Simulation summary

OsB [P-6m2, No. 187] by PBEsol -> total magnetic moment per atom 0.0 Bohr magnetons per atom
ZnGa2GeO6 [R3, No. 146] by r²SCAN -> electron band mass 0.26 m_0
RbMg2Bi2 [I4/mmm] by r²SCAN+rVV10, for the best-conducting or the mean polarisation -> Epl of the lowest plasmon mode (best-conducting or average polarization) 3.80 eV
GaF3 [Fd-3m, No. 227] by r²SCAN -> crystallographic density Dx 3.31 g/cm3, decomposition energy (negative if stable) 17 meV per atom, cohesion energy 4.25 eV per atom [expt.: GaF3 (R-3c): density = 4.47 g/cm³ (298 K), cohesive energy = 4.35 eV per atom (heats of formation)]
CuIn2Ge2P5 [C2] by r²SCAN -> lightest principal electron mass 0.14 m_0, largest principal value of the conduction-band effective mass tensor 0.33 m_0, electron density-of-states effective mass 0.32 m_0, splitting between the lowest and next conduction bands at the conduction band minimum 1.88 eV, minimum interband spacing to the next-higher band over near-edge electron states 0.97 eV, absolute CBM offset between spin channels 0.00 eV
Ba2AgO3(OH) [Cm, No. 8] by r²SCAN -> crystallographic density Dx 5.51 g/cm3, decomposition energy (negative if stable) 82 meV per atom, cohesion energy 4.31 eV per atom
LuAl3O6 [R3] by r²SCAN with independent particles and HSE06's gap -> Abbe number 70.3
AcGaAlH [P3m1, No. 156] by HSE06 -> calculated band gap 0.3 eV
TaC [P63/mmc] by r²SCAN, for the best-conducting or the mean polarisation (remark: above a zero of ε1 at 1.25 eV that is too damped to count) -> Epl of the lowest plasmon mode (best-conducting or average polarization) 23.73 eV
Li2AuSn [F-43m, No. 216] by phonons alone in PBEsol, at 300 K -> electron mean free path λ (300 K) 12.2 nm
AcNiSi3 [I4mm, No. 107] by PBEsol -> electrical resistivity due to phonon scattering at room temperature along the least resistive direction 9.58 μΩ cm, ratio of the resistivity along the least conductive direction to that along the most conductive 4.19, phonon contribution to the electrical resistivity at 77 K (Ziman formula) 1.40 μΩ cm, phonon-limited (1/ρ)(dρ/dT) at room temperature 0.395 % per K, Drude scattering time τ at room temperature 18.0 fs, plasma frequency (PBEsol) 4.61 eV
BaSrNH [R3m] by r²SCAN+rVV10 -> formation energy per atom -0.8 eV per atom
L10 PtHg by r²SCAN -> atomic volume 18 Å³ per atom [expt.: volume = 16.88 Å³/atom (diffraction)]
Ca6La6O3(BO3)8 [P-62m, No. 189] by r²SCAN -> formation energy per atom -3.2 eV per atom
Mg6AuPb2 [P-62m] by anisotropic Eliashberg theory in PBEsol -> Tc obtained by solving the anisotropic Eliashberg equations 0.2 K
BaThF6 [P-6m2, No. 187] by r²SCAN -> atomic volume 15 Å³ per atom
KYNi3As3O [P4/nmm, No. 129] by r²SCAN -> crystallographic density Dx 5.59 g/cm3, decomposition energy (negative if stable) 18 meV per atom, cohesion energy 4.52 eV per atom, electronic density of states at the Fermi level N(EF) 0.46 per eV per atom
Hg4Sb4O5Br6 [P21/c] by r²SCAN -> crystallographic density Dx 5.60 g/cm3, decomposition energy (negative if stable) 27 meV per atom, cohesion energy 2.73 eV per atom
K2Hf2CBi2 [I4/mmm] by LDA -> formation energy per atom -0.4 eV per atom
MoSi2-type Hf2Cu by phonons alone in r²SCAN, at 300 K -> r2SCAN electron mean free path at room temperature 7.2 nm
RhH [Fm-3m, No. 225] by r²SCAN -> atomic volume 8 Å³ per atom
Li2GeS3 [Cc] by r²SCAN -> atomic volume 20 Å³ per atom
Ba2MgCl6 [Fm-3m, No. 225], temperature: 600, doping: 21 by r²SCAN -> conductivity mass for n-type doping of 10²¹ cm⁻³ at 600 K 0.63 m_0, Nv*K* at 600 K for an electron density of 10²¹ cm⁻³ 1.6, peak thermoelectric power factor (PF) for electrons along the most favorable axis at 600 K with a constant relaxation time of 10 fs 16.2 μW/(cm K²), inertial (conductivity) effective mass at 10²¹ holes/cm³ and 600 K 3.12 m_0, complexity factor Nv*K* for p-type doping of 10²¹ carriers/cm³ at 600 K 4.6, doping-optimized p-type power factor along the most favorable axis at 600 K for a 10 fs scattering time 65.9 μW/(cm K²)
LiBeGe [P4/nmm, No. 129], element: Ge by r²SCAN, harmonic -> min ω_opt(Γ) (r2SCAN, < 0 if imaginary) 131 1/cm, ω_max(Γ) (r2SCAN, no LO-TO splitting) 434 1/cm, min. cell-doubling phonon freq. (r2SCAN, imaginary as negative) 65 1/cm, wavenumber of the largest imaginary mode at the r²SCAN level (written as negative, 0 if absent) 0 1/cm, highest lattice vibrational frequency from the r2SCAN meta-GGA 458 1/cm, mean phonon wavenumber at the r²SCAN level 270 1/cm